{"compound": "TlInF6", "space_group": "R-3, rhombohedral", "method": "SCAN", "m_e* [m0]": 0.52}
{"compound": "cubic PbHfO3", "observed": "PbHfO3 (perovskite, Pbam): band gap 3.4 eV (optical measurement)", "method": "r2SCAN50", "theoretical energy band gap [eV]": 6.2}
{"compound": "Ti2N2S", "space_group": "P-3m1", "method": "DFT-r2SCAN", "cell length a [Å]": 3.380, "cell parameter along the c axis [Å]": 6.118, "density [g/cm^3]": 4.275, "mean nearest-neighbor separation [Å]": 2.129}
{"compound": "Cs4Rb4ZnHgBi4", "space_group": "C2/m, monoclinic", "system": "at 1 GPa", "method": "DFT-HSE06", "m_e* [m0]": 0.24}
{"compound": "In7GaTe3Se5", "space_group": "P3m1", "system": "+3% biaxial strain in the (0001) plane", "method": "rev-vdW-DF2", "volume per atom [Å³/atom]": 33}
{"compound": "YTiPt6", "space_group": "P4/mmm", "system": "+3.38% shear strain between [110] and [001]", "method": "DFT (LDA)", "theoretical energy band gap [eV]": 0.0}
{"compound": "B2PSb", "space_group": "I-42d, tetragonal", "method": "PET-MAD-S 1.6 (machine-learned potential)", "arithmetic mean of the Voigt and Reuss shear moduli [GPa]": 119.2, "polycrystalline Young's modulus (Hill) [GPa]": 277.8, "C11 [GPa]": 265.4, "C12 [GPa]": 72.30, "C13 [GPa]": 79.78, "C33 [GPa]": 249.4}
{"compound": "InGa3N4", "space_group": "Pmm2, orthorhombic", "method": "DFT-r2SCAN", "volume per atom [Å³/atom]": 12}
{"compound": "Ba3Mn2O5", "space_group": "Immm, orthorhombic", "method": "DFT-r2SCAN", "magnetic moment [μ_B/atom]": 0.7}
{"compound": "PdNi7Ge4", "space_group": "P-3m1, trigonal", "method": "r2SCAN+rVV10", "volume per atom [Å³/atom]": 12}
{"compound": "AgSbS16F6", "space_group": "C2/c, monoclinic", "system": "at 0.5 GPa", "method": "DD-r2SCANH", "theoretical energy band gap [eV]": 4.4}
{"compound": "ZrTe2", "system": "2D sheet", "method": "rSCAN", "remark": "doubtful", "electron work function [eV]": 5.0}
{"compound": "Hf2Co3Zn", "space_group": "P-3m1, trigonal", "method": "HLE17", "magnetic moment [μ_B/atom]": 0.2}
{"compound": "D019 Ti3Sn", "space_group": "P63/mmc", "method": "DFT-HSE06", "theoretical energy band gap [eV]": 0.0}
{"compound": "cubic Laves phase UAl2", "method": "MACE-MPA-0 (machine-learned potential)", "lowest zone-center optical phonon frequency (negative if imaginary) [cm⁻¹]": 53.97}
{"compound": "Nb4Mo2Si3Ge", "space_group": "Immm, orthorhombic", "method": "vdW-DF3-opt2", "remark": "doubtful: it includes the strain energy of another functional's geometry", "formation energy [eV atom⁻¹]": -0.5}